triclinic ICl$_3$ (P$\bar{1}$), at 4 GPa
functional: HSE06+D3
average volume per atom: 25 Å^3/atom
measured: ICl3 (P-1) at ambient pressure: volume 30.47 Å³/atom (diffraction)

YVO4 (P4/nbm)
functional: HSE06 hybrid DFT
remark: doubtful: it includes the strain energy of another functional's geometry
formation energy from the elements: -3.1 eV atom⁻¹

trigonal GaSnAgF$_6$ (P312), at 20 GPa
functional: r2SCAN meta-GGA
average volume per atom: 12 Å^3/atom

monoclinic Li$_2$CaSiSTe$_3$ (Cm)
functional: HSE06 hybrid DFT
incompressibility: 28 GPa

MoSnSSe3 (P3m1)
functional: optB88-vdW
lowest optical-branch frequency at the BZ center (negative for an imaginary mode): 20.15 cm^-1

orthorhombic CuAl (Cmcm)
functional: GGA-PBEsol
λ$_e$-ph: 0.318
electronic mean free path at T = 300 K: 17.96 nm

monoclinic ZrLi$_2$RbKTe$_4$ (P2)
functional: TASK
harmonic mean of the directional hole effective masses: 0.761 m0

hexagonal ordered Mg$_{0.75}$Zn$_{0.25}$O (P$\bar{6}$m2), +3% uniaxial strain along [11-20]
functional: MVS
theoretical electronic band gap: 3.3 eV

Cu4Ag4Ge (I4/mmm)
functional: GGA-PBEsol
average volume per atom: 14 Å^3/atom

orthorhombic V$_3$C (Cmcm)
functional: HSE06 hybrid DFT
density of states within about 0.2 eV of the Fermi energy: 0.332 states/eV per atom

orthorhombic CaS$_3$ (Aea2)
functional: PBE0
theoretical E$_g$ (direct): 2.590 eV

monoclinic Co$_2$MnVTa$_2$ (C2/m)
functional: r²SCAN+rVV10
remark: doubtful
formation energy from the elements: -0.2 eV atom⁻¹

RuCoNiAl3 (P3m1)
functional: GGA-PBEsol
basal-plane ρλ: 13.00 10⁻¹⁶ Ω m²
ρλ product along [001]: 14.34 10⁻¹⁶ Ω m²
Hill-averaged Poisson ratio: 0.282
longitudinal acoustic velocity (polycrystalline average): 6.899 km s⁻¹
transverse elastic wave velocity in the polycrystal: 3.804 km s⁻¹
Θ$_D$ (elastic): 550.0 K

tetragonal PbTe$_2$ (I4/mcm)
functional: GGA-PBEsol
density of states within about 0.2 eV of the Fermi energy: 0.169 states/eV per atom

tetragonal AlYSc$_2$N$_4$ (P4mm), on the lattice of Sc2InAlN4
functional: HISS
theoretical E$_g$ (direct): 1.442 eV

tetragonal W$_5$MnSi$_2$ (P$\bar{4}$m2)
functional: MACE-MPA-0 (machine-learned potential)
formation energy from the elements: -0.1 eV atom⁻¹

tetragonal ordered AgIn$_{0.5}$Ga$_{0.5}$Se$_2$ (I$\bar{4}$), on the lattice of Ag2InGaS4
functional: GGA-PBEsol
theoretical electronic band gap: 0.4 eV
measured: unstrained AgIn0.5Ga0.5Se2 (alloy, I-42d): band gap 1.4 eV (optical transmission edge)

monoclinic RhPd$_3$Bi$_8$ (C2/m)
functional: GGA-PBEsol
average volume per atom: 24 Å^3/atom

full-Heusler AlCo$_2$Mn
functional: HSE06 hybrid DFT
remark: doubtful
lowest optical-branch frequency at the BZ center (negative for an imaginary mode): 181.6 cm^-1

Pd2AgAs (Fm-3m)
functional: HISS
remark: without LO-TO splitting
highest phonon wavenumber at q = 0 (without LO–TO splitting): 177 cm^-1

monoclinic ordered AuAlS$_{1.5}$Se$_{0.5}$ (C2)
functional: r2SCAN meta-GGA
electron band mass: 0.34 m0

Si (Ia-3), at 1.5 GPa
functional: r2SCAN meta-GGA
remark: doubtful: two programs disagree under PBEsol; metallic, and in good metals electrons carry most of the heat; the lattice part leaves out scattering by electrons, so may be too high
lattice thermal conductivity (κ$_{xx}$ + κ$_{yy}$ + κ$_{zz}$)/3 at 300 K: 33.55 W/m-K
orientation-averaged phonon thermal conductivity at 300 K for isotopically pure material: 34.63 W/m-K
measured: Si (Ia-3) at ambient pressure: thermal conductivity 20 W/(m K) (polycrystal, 300 K, measured total)

tetragonal AlAuBaGe$_2$ (I4mm)
functional: MACE-MPA-0 (machine-learned potential)
remark: without LO-TO splitting
highest phonon wavenumber at q = 0 (without LO–TO splitting): 234 cm^-1

orthorhombic Co$_2$Zn$_3$Y (Cmmm)
functional: r²SCAN+rVV10
net magnetic moment μ: 0.4 μB/atom